{"compound": "Na3AuO", "space_group": "Pm-3m", "method": "PW91", "lowest zone-centre optic mode frequency (negative when imaginary) [1/cm]": 79.10, "optical anisotropy Δn (ne − no)": 0.000}
{"compound": "LaOBiS2", "system": "freestanding sheet", "method": "HSE06@PBE", "electron affinity (EA) [eV]": 4.23}
{"compound": "rhombohedral ordered Zr0.2Ti0.8N", "space_group": "R-3m", "method": "LDA", "ΔEf [eV atom⁻¹]": -2.16}
{"compound": "α-quartz germanium oxide", "system": "+2.4% (0001) biaxial strain", "method": "GGA-PBE", "remark": "without LO-TO splitting", "highest optical phonon frequency at Γ [1/cm]": 886, "experiment": "unstrained GeO2 (P3121): highest zone-centre phonon 960 cm⁻¹ (Raman)"}
{"compound": "monoclinic YScTaNbO8", "space_group": "P2", "system": "[001] axis strained uniaxially by -2.4%", "method": "GGA-PBEsol", "hole effective mass (harmonic mean over directions) [m_0]": 1.817, "E_strain [meV/atom]": 4.787, "uniaxial normal stress (compression negative) [GPa]": -5.107}
{"compound": "monoclinic ordered Sn0.25Ge0.125Si0.625", "space_group": "Cm", "system": "+2% strain along [100], no Poisson relaxation", "method": "GGA-PBEsol", "E_strain [meV/atom]": 3.685, "uniaxial normal stress (compression negative) [GPa]": 2.581}
{"compound": "tetragonal Mn-Al compound Mn3Al", "space_group": "I4/mmm", "system": "+1% (001) biaxial strain", "method": "PET-OMat-S (machine-learned potential)", "mean atomic volume [Å³/atom]": 12.5}
{"compound": "monoclinic As4P3Cl3", "space_group": "Pc", "system": "+2.25% (001) biaxial strain", "method": "PBE+D3(BJ)", "mean atomic volume [Å³/atom]": 24.6}
{"compound": "lanthanum diiodide", "system": "freestanding sheet, biaxial strain ε∥ = +0.8%", "method": "PW91", "average DOS within approximately ±0.2 eV of the Fermi level [states/eV per atom]": 0.431, "E_strain [meV/atom]": 1.618, "avg. in-plane σ2D (tension > 0) [N/m]": 0.468}
{"compound": "GdFe4Al8", "space_group": "I4/mmm", "system": "-2.4% biaxial strain in the (001) plane", "method": "r²SCAN", "net magnetic moment μ [μB/atom]": 1.04}
{"compound": "orthorhombic In2GaAlSb4 (indium gallium aluminum antimonide)", "space_group": "Fmm2", "method": "GGA-PBE", "calculated density [g/cc]": 5.085, "⟨dNN⟩ [angstrom]": 2.740, "a [angstrom]": 9.101, "b-axis length [angstrom]": 18.20, "lattice parameter c [angstrom]": 12.83}
{"compound": "tetragonal Hf2ZrSnS8 (hafnium zirconium tin sulfide)", "space_group": "I-42m", "method": "MACE-MPA-0+D3(BJ) (machine-learned potential)", "remark": "doubtful: the cell is unstable against strain in DFT", "shear modulus (VRH average) [GPa]": 13.36, "Young's modulus (Voigt–Reuss–Hill average) [GPa]": 38.45, "second-order elastic constant C11 [GPa]": 161.4, "second-order elastic constant C12 [GPa]": 85.23, "second-order elastic constant C13 [GPa]": 71.63, "second-order elastic constant C33 [GPa]": 166.7}